Computed values

GFN1-xTB (tight binding) run on Sn2SiGe3 (Imm2), under biaxial strain of +1% in the (001) plane, other dimensions fixed finished: strain energy = 2.534 meV per atom, average in-plane stress (tensile positive) = 1.471 GPa
PW91 run on hcp ruthenium, under biaxial strain of -2.4% in the (10-10) plane, other dimensions fixed (remark: without LO-TO splitting) finished: ω_max(Γ) = 294 cm^-1
DFT-PBE run on rock salt tin monophosphide, +3% axial strain in the [001] direction finished: D(E) averaged from about 0.2 eV below to about 0.2 eV above EF = 0.339 states/eV per atom, Fermi velocity averaged over the Fermi surface = 13.10 10⁵ m/s, strain energy = 7.546 meV per atom, stress along the uniaxial loading direction (positive for tension) = 3.700 GPa
DFT (LDA) run on CuPt-ordered InGaSb2 (R3m) finished: average volume per atom = 31 Å³ per atom
DFT (LDA) run on ordered In0.5Ga0.5S0.5Se0.5 (P3m1), (0001) in-plane biaxial strain of -1.5% finished: computed minimum direct energy gap = 0.716 eV
DFT (r2SCAN) run on hcp cadmium, (0001) in-plane biaxial strain of -4.5% (remark: doubtful) finished: D(E) averaged from about 0.2 eV below to about 0.2 eV above EF = 0.236 states/eV per atom, Fermi velocity averaged over the Fermi surface = 14.14 10⁵ m/s, strain energy = 57.59 meV per atom
LDA (VWN) run on ordered MoSe1.5Te0.5 (P3m1), (0001) in-plane biaxial strain of -0.75% finished: computed minimum direct energy gap = 1.206 eV; vs measured: MoSe1.5Te0.5 (alloy, P63/mmc): optical gap = 1.42 eV (1 layer, photoluminescence peak)
PBEsol+D3 run on K2CaC2O6 (R-3m), +3% biaxial strain in the (0001) plane, other dimensions held finished: electron effective mass = 0.76 m₀